DFT results

| crystal | space group | system | functional | remark | result | lab value |
|---|---|---|---|---|---|---|
| rocksalt HfN | - | -0.8% uniaxial strain along [111] | r2SCAN | - | density of states within about 0.2 eV of the Fermi level 0.294 states/eV per atom; mean Fermi velocity 11.14 10⁵ m/s; Drude plasma energy (mean over directions) 9.326 eV; Drude plasma energy (in the basal plane) 9.345 eV; Drude plasma energy (along c) 9.287 eV; resistivity times mean free path, ρλ (mean over directions) 6.592 10⁻¹⁶ Ω m² | HfN (Fm-3m): plasma energy = 7.3 eV (film, 295 K, Drude-Lorentz fit to published optical spectra), plasma energy = 8.01 eV (film, 295 K, Drude-Lorentz fit to published optical spectra) |
| cubic Fr2LuAgBr6 | Fm-3m, No. 225 | -1.5% uniaxial strain along [110] | PBEsol | without LO-TO splitting | top optical phonon 186 cm-1 | - |
| tetragonal W3MoGeSi7 | P4mm, No. 99 | - | PET-MAD-S 1.6 (machine-learned potential) | - | bulk modulus 195 GPa | - |
| tetragonal TaCu6Al | P4/mmm, No. 123 | - | PBEsol | - | energy of formation 0.03 eV/atom | - |
| wolframite NiWO4 | - | - | HISS | not the ground state | volume 10.6 Å³/atom | volume = 10.65 Å³/atom (diffraction) |
| CoCN2 | P63/mmc | - | SCAN | - | density of states within about 0.2 eV of the Fermi level 0.326 states/eV per atom | - |
| SrMg2Cu | R3m | - | SevenNet-l3i5 (machine-learned potential) | without LO-TO splitting | top optical phonon 270 cm-1 | - |
| TiCo2Si | Fm-3m | - | BLYP | - | density of states within about 0.2 eV of the Fermi level 0.324 states/eV per atom; mean Fermi velocity 3.052 10⁵ m/s; spin polarisation near the Fermi level 70.16 %; largest spin moment on one atom 1.013 μB | - |
| tetragonal In3Ga2Al2As7 | I-4m2, No. 119 | - | PET-MAD-S 1.6+D3(BJ) (machine-learned potential) | - | bulk modulus 64 GPa | - |
| monoclinic Zn2SnSeS3 | Cm, No. 8 | - | SCAN+rVV10 | - | computed smallest direct gap 1.792 eV | - |
| cubic MgPtIn | F-43m, No. 216 | - | r2SCAN | - | volume 21.0 Å³/atom | - |
| tetragonal Zn2BC2 | I4/mmm, No. 139 | - | HSE06 | - | volume 10.7 Å³/atom | - |
| rhombohedral Mg3Zn2O5 | R-3m, No. 166 | +1.6% biaxial strain in the (0001) plane | LDA | - | computed smallest direct gap 2.843 eV | - |
| cubic K3VSe4 | I-43m, No. 217 | - | r2SCAN | - | mean electron mass 1.14 m_e | - |
| ScYN2 | Pmm2 | - | PBEsol | - | density 5.264 g/cm³; mean distance to the nearest neighbour 2.295 Å; lattice constant a 3.295 Å; lattice constant b 4.690 Å; lattice constant c 9.913 Å; mean distance from the Y site to its 6 nearest neighbours 2.369 Å | - |
| tetragonal Y4AsS3 | I4/mmm, No. 139 | on the lattice of Y4SbS3 | PBEsol | - | phonon-limited resistivity at 300 K 26.3 μΩ cm | - |
| cubic TiV4W | F-43m, No. 216 | - | MACE-MPA-0 (machine-learned potential) | - | volume 14.6 Å³/atom | - |
| orthorhombic Cs2GeP2 | Ibam, No. 72 | -1.2% biaxial strain in the (100) plane | r2SCAN | - | volume 34.2 Å³/atom | - |
| tetragonal YRh4P3 | P4/mmm, No. 123 | - | PET-MAD-S 1.6 (machine-learned potential) | - | elastic constant C44 72.18 GPa; Poisson's ratio (Hill average) 0.281; longitudinal speed of sound in a polycrystal 5.891 km/s; transverse speed of sound in a polycrystal 3.250 km/s; elastic Debye temperature 437.6 K | - |
| AlAs | - | -1% biaxial strain in the (111) plane | PBEsol+D4 | - | static permittivity 11.3 | unstrained AlAs (zincblende, F-43m): static permittivity = 10.06 |
| rhombohedral TiNBr | R-3m, No. 166 | - | r2SCAN+rVV10 | - | computed smallest direct gap 1.476 eV | - |
| orthorhombic CTe2 | Ibam, No. 72 | - | HSE06+D3(BJ) | - | lowest optical phonon at the zone centre (negative if imaginary) 47.84 cm⁻¹ | - |
| orthorhombic La3PS2 | Immm, No. 71 | - | r2SCAN | - | lowest optical phonon at the zone centre (negative if imaginary) 95.62 cm⁻¹ | - |
| tetragonal Y2SiSe | P4/mmm, No. 123 | - | PET-OMAD-S (machine-learned potential) | - | elastic constant C44 31.78 GPa; Poisson's ratio (Hill average) 0.253; longitudinal speed of sound in a polycrystal 5.105 km/s; transverse speed of sound in a polycrystal 2.937 km/s; elastic Debye temperature 338.7 K | - |